Calculated properties

1. Fe2CoIr (P4/mmm): r2SCAN meta-GGA V/N 13 Å³/atom
2. KBiAs (C2/m): r²SCAN+rVV10 V/N 34 Å³/atom
3. Ce3Mn2Ta2O12 (P1): GGA-PBE V/N 13 Å³/atom
4. LiBO2 (P21/c): r²SCAN+rVV10 V/N 9 Å³/atom [expt.: volume 9.26 Å³/atom (diffraction)]
5. Au2ReBr6 (I4/m): r²SCAN+rVV10 V/N 30 Å³/atom
6. rubidium hexafluoroarsenate(V) (R-3): r2SCAN meta-GGA V/N 15 Å³/atom
7. Mn2Fe2SiP (P-6): r2SCAN meta-GGA V/N 12 Å³/atom
8. Sr2MnSiF2 (P63/mmc): r2SCAN meta-GGA V/N 21 Å³/atom
9. CdSc2S4 (Fd-3m): HSEsol V/N 22 Å³/atom
10. lutetium oxide chloride (Pmmn): r2SCAN meta-GGA V/N 21 Å³/atom
11. NaLiBa2F6 (Fm-3m): GGA-PBE V/N 14 Å³/atom
12. orthorhombic Na2CrO4 (Cmcm): GGA-PBE V/N 14 Å³/atom [expt.: volume 13.84 Å³/atom (diffraction)]
13. Y3PS3 (R3c): r2SCAN meta-GGA V/N 21 Å³/atom
14. CsLuBr4 (I41/a): GGA-PBE V/N 46 Å³/atom
15. sodium ethanedioate (P-1): PBE0 V/N 12 Å³/atom [expt.: Na2C2O4 (P21/c): volume 11.71 Å³/atom (140 K, diffraction)]
16. AgBr (P63/mmc): r2SCAN meta-GGA V/N 29 Å³/atom [expt.: AgBr (Fm-3m): volume 24.04 Å³/atom (diffraction)]
17. Hf3ZnN (Pm-3m): GGA-PBE V/N 17 Å³/atom
18. ScMnCo4 (Cmmm): r2SCAN meta-GGA V/N 14 Å³/atom
19. AuSbF8 (P-1): r²SCAN+D4 V/N 15 Å³/atom
20. CsHg2AlS4 (I-42d): GGA-PBE V/N 34 Å³/atom
21. magnesium thioaluminate (Imma): r2SCAN meta-GGA V/N 19 Å³/atom [expt.: MgAl2S4 (Pnma): volume 19.10 Å³/atom (diffraction)]
22. TbAl2 (P6/mmm): r2SCAN meta-GGA V/N 21 Å³/atom
23. HgIn6Bi2 (R-3m): GGA-PBE V/N 29 Å³/atom
24. LiV2Se4 (C2/m): r2SCAN meta-GGA V/N 20 Å³/atom
25. Mg(OH)2 (Fdd2): rVV10 V/N 8 Å³/atom [expt.: Mg(OH)2 (P-3m1): volume 8.15 Å³/atom (diffraction)]
26. thorium(IV) selenide (Pnma): rev-vdW-DF2 V/N 25 Å³/atom [expt.: volume 25.41 Å³/atom (diffraction)]
27. argentic fluoride (Cmce): r²SCANh V/N 14 Å³/atom [expt.: AgF2 (Pbca): volume 13.59 Å³/atom (diffraction)]
28. CsW8O24 (P-4m2): r2SCAN meta-GGA V/N 16 Å³/atom
29. KMnBr3 (Pnma): r²SCAN+U+rVV10 V/N 28 Å³/atom
30. KLaIrH5 (P4/nmm): r2SCAN meta-GGA V/N 15 Å³/atom
31. double perovskite Ba2ScNbO6: r2SCAN meta-GGA V/N 14 Å³/atom
32. B2 TiBe: GGA-PBE V/N 13 Å³/atom